Q: What does SevenNet-l3i5+D3(BJ) (machine-learned potential) give for tetragonal ZrHfPb$_{2}$O$_{6}$ (P4mm)?
A: The lowest optical phonon frequency at Γ (imaginary shown as negative) is -58.65 cm-1.

Q: What does GGA-PBE give for beta-ZrSi?
A: The atomic volume is 18 A^3/atom.
When it is measured, the volume is 17.49 Å³/atom (diffraction).